Calculated properties

[DFT-PBE] WTiSi2 (Pm), -0.8% uniaxial strain along [100]: density of states within about 0.4 eV of the Fermi level = 0.553 states/eV per atom
[DFT-PBE] AlGaS3 (Imma): density of states within about 0.2 eV of the Fermi level = 0.108 states/eV per atom
[DFT-PBEsol] LiNbO3-type MgSiO3, uniaxial [1-100] strain of -2.4%: lowest optical phonon at the zone centre (negative if imaginary) = 274.9 cm⁻¹
[DFT-PBE] Bi2La (Cmmm): density of states within about 0.2 eV of the Fermi level = 0.528 states/eV per atom
[MACE-MPA-0 (machine-learned potential)] CsBa2AsCl2 (P-6m2): volume = 39.3 Å³/atom
[DFT-PBE] CuPt-ordered In0.5Ga0.5P, external pressure of 4.5 GPa: theoretical smallest direct gap = 0.989 eV; vs experimental value: In0.5Ga0.5P (CuPt-ordered, R3m) at ambient pressure: band gap = 1.8 eV (298 K, spontaneously ordered sample, approximate value)
[DFT-PBE] ordered Rb0.75Na0.25MgF3 (Im-3m): volume = 13.7 Å³/atom
[rev-vdW-DF2] Hf2Pd (Fm-3m): density of states within about 0.2 eV of the Fermi level = 1.494 states/eV per atom, mean Fermi velocity = 3.058 10⁵ m/s
[PW91] ordered Ge0.5Si0.5O2 (Cmmm): volume = 8.9 Å³/atom
[DFT-PBE] ordered Sn0.5Ge1.5SiN4 (Pm): lattice constant a = 7.967 Å, lattice constant b = 3.111 Å, lattice constant c = 8.075 Å, density = 4.740 g/cm³, mean distance to the nearest neighbour = 1.817 Å, β of the conventional cell = 117.9 °
[DFT-PBEsol] Pd2CoFe3 (P3m1), at the lattice parameters of Fe3CoMn2: density of states within about 0.2 eV of the Fermi level = 1.325 states/eV per atom, spin polarisation near the Fermi level = 10.15 %, largest spin moment on one atom = 1.792 μB
[DFT-PBEsol] Pb2SbNbO6 (Amm2), -1.2% (001) biaxial strain: mean in-plane stress, positive in tension = -0.987 GPa
[SCAN] InAgPt6 (P4/mmm): density of states within about 0.2 eV of the Fermi level = 0.881 states/eV per atom
[LAK] cubic GeTe (Fm-3m): shear modulus (Hill average) = 38.58 GPa, Young's modulus (Hill average) = 89.00 GPa, Poisson's ratio (Hill average) = 0.153, longitudinal speed of sound in a polycrystal = 4.019 km/s, transverse speed of sound in a polycrystal = 2.572 km/s; vs experimental value: GeTe (R3m): shear modulus = 20 GPa (resonant ultrasound spectroscopy at room temperature), longitudinal speed of sound = 3437 m/s, or 3.437 km/s, transverse speed of sound = 1.74 km/s (polycrystal, 300 K, resonant ultrasound); GeTe (rhombohedral, R3m): Young's modulus = 58.5 GPa (ceramic, 300 K, derived from ultrasonic sound velocities), Poisson's ratio = 0.25 (ceramic, 300 K, derived from ultrasonic sound velocities)
[DFT-PBE] Ge2BiSb3S8 (C222): volume = 23.8 Å³/atom
[MACE-MPA-0+D3(BJ) (machine-learned potential)] Hf2LaKO6 (I-42m), under uniaxial strain of +3% in the [001] direction, other dimensions fixed: lowest optical phonon at the zone centre (negative if imaginary) = -85.51 cm⁻¹